Q: What does MACE-MPA-0 (machine-learned potential) give for AgP₃O₈ (C2/m)?
A: The V/N is 13.3 A^3/atom.

Task: estimate the DFT (r2SCAN) result for RuMoNb₆ (I4/mmm).
Answer: V/N 17.0 A^3/atom

Task: estimate the DFT (r2SCAN) result for La₃SbO₃ (C2/m).
Answer: V/N 22.2 A^3/atom
When it is measured, the volume is 22.02 Å³/atom (293 K, diffraction).

Q: What does DFT (PBEsol) give for Al₃GaAs₂P₂ (Pm)?
A: The V/N is 21.6 A^3/atom.

Task: estimate the MACE-MPA-0 (machine-learned potential) result for Ni2AuCuSn4 (P-3m1).
Answer: V/N 19.4 A^3/atom

Q: What does HISS give for Pb₂Ba (Pnma)?
A: The V/N is 38.7 A^3/atom.

Task: estimate the DFT (r2SCAN) result for Zn₂HgMgSeS₃ (Cm).
Answer: V/N 22.7 A^3/atom

Q: What does DFT (PBEsol) give for SrCa2Zn9 (R-3m)?
A: The V/N is 18.4 A^3/atom.

Task: estimate the DFT (r2SCAN) result for FeRuLaSi₂ (I-4m2).
Answer: V/N 17.1 A^3/atom

Task: estimate the DFT (r2SCAN) result for Pt₃Ti₃Sc₂Y (Amm2).
Answer: V/N 19.2 A^3/atom

Task: estimate the DFT (r2SCAN) result for Ga₃NbZr₄ (I4/mcm).
Answer: V/N 19.2 A^3/atom

Task: estimate the DFT (r2SCAN) result for WHfSi₂C₄ (P3m1).
Answer: V/N 12.3 A^3/atom

Task: estimate the hybrid DFT (HSE06) result for ordered Hg₀.₅Zn₀.₅S (Pmn2₁).
Answer: V/N 22.7 A^3/atom

Task: estimate the DFT (r2SCAN) result for GaAl₅In₂P₆Sb₂ (Pm).
Answer: V/N 23.8 A^3/atom

Task: estimate the SevenNet-l3i5 (machine-learned potential) result for AlCoMn₂ (P4mm).
Answer: V/N 11.5 A^3/atom

Q: What does MACE-MPA-0 (machine-learned potential) give for Y8O3N3 (C222)?
A: The V/N is 16.7 A^3/atom.

Task: estimate the rev-vdW-DF2 result for SiTe (Cmc21).
Answer: V/N 28.8 A^3/atom

Q: What does r2SCAN+rVV10 give for PtTeS₄ (P-1)?
A: The V/N is 21.8 A^3/atom.

Q: What does HSEsol give for NaAgC2 (P4/mmm)?
A: The V/N is 18.3 A^3/atom.

Q: What does DFT (r2SCAN) give for HgAg₂GeSe₄ (I-42m)?
A: The V/N is 26.6 A^3/atom.

Q: What does MACE-MPA-0 (machine-learned potential) give for HgBa₂P₂ (Cmc2₁)?
A: The V/N is 31.2 A^3/atom.

Q: What does SevenNet-0 (machine-learned potential) give for Pd₈Mn (I4/mmm)?
A: The V/N is 15.3 A^3/atom.

Task: estimate the DFT (PBEsol) result for In₂Ni₂Sr (C2/m).
Answer: V/N 20.7 A^3/atom

Q: What does PET-MAD-S 1.6 (machine-learned potential) give for Bi₂Ag₃Rb₂Cs (R-3m)?
A: The V/N is 36.3 A^3/atom.

Q: What does DFT (r2SCAN) give for Zn₄Mn₃Sc₂ (Fmmm)?
A: The V/N is 14.3 A^3/atom.

Task: estimate the DFT (PBEsol) result for NiMo₂W₃ (Amm2).
Answer: V/N 14.8 A^3/atom

Q: What does DFT (PBEsol) give for ordered Hf₀.₅Zr₀.₅O₂ (I4₁/amd)?
A: The V/N is 10.7 A^3/atom.

Q: What does DFT (r2SCAN) give for ZnPd₂Ta (P4/mmm)?
A: The V/N is 15.0 A^3/atom.

Task: estimate the DFT (PBEsol) result for Zn₁₂RuFe₃ (Amm2) (remark: not the ground state).
Answer: V/N 12.8 A^3/atom

Task: estimate the PET-OMAD-S (machine-learned potential) result for Mg15Rh3CuHg2 (C2/m).
Answer: V/N 19.5 A^3/atom

Task: estimate the OFR2 result for Ca4Bi2AsPO12 (Cm).
Answer: V/N 14.2 A^3/atom

Task: estimate the DFT (PBEsol) result for SrPdSb (I41md).
Answer: V/N 26.3 A^3/atom